{"compound": "ErMn₂Si₂", "space_group": "I4/mmm", "method": "r²SCAN+DMFT at 600 K with a fixed double counting", "remark": "4f levels left out", "paramagnet's gap in DMFT's optics [eV]": 0.0, "weight of the conductivity under 0.5 eV by DMFT, as a share of the bands' [%]": 57, "reflectance at 5000 nm by DMFT [%]": 79, "solar absorptance of a flat surface by DMFT [%]": 47.2}
{"compound": "4H-NbSe2", "space_group": "P-6m2", "system": "double counting: fixed, kelvin: 600, wavelength: 633", "method": "r²SCAN+DMFT at 600 K with no U on the anions and a fixed double counting", "paramagnet's gap in DMFT's optics [eV]": 0.0, "daylight transmittance of a metal's 10 nm film by DMFT [%]": 46, "experiment": "NbSe2 (P-6m2): band gap 0 eV (a metal, no gap)"}
{"compound": "Mn₃Ni", "space_group": "P4̄m2", "system": "double counting: fixed, bands: r2scan, kelvin: 600, wavelength: 5000", "method": "r²SCAN+DMFT at 600 K with a fixed double counting", "paramagnet's gap in DMFT's optics [eV]": 0.0, "reflectance at 5000 nm by DMFT [%]": 84, "absorption coefficient at 5000 nm by DMFT [per μm]": 28.0, "weight of the conductivity under 0.5 eV by DMFT, as a share of the bands' [%]": 55, "solar absorptance of a flat surface by DMFT [%]": 32.5, "daylight transmittance of a metal's 10 nm film by DMFT [%]": 19}
{"compound": "rocksalt TiN", "system": "double counting: following, bands: r2scan, kelvin: 600, wavelength: 633", "method": "r²SCAN+DMFT at 600 K with no U on the anions", "paramagnet's gap in DMFT's optics [eV]": 0.0, "reflectance at 633 nm by DMFT [%]": 82, "absorption coefficient at 633 nm by DMFT [per μm]": 57.3, "weight of the conductivity under 0.5 eV by DMFT, as a share of the bands' [%]": 89, "solar absorptance of a metal's flat surface by DMFT [%]": 25, "daylight transmittance of a 10 nm film by DMFT [%]": 70.9, "experiment": "TiN (rock-salt (B1), Fm-3m): band gap 0 eV (a metal, no gap)"}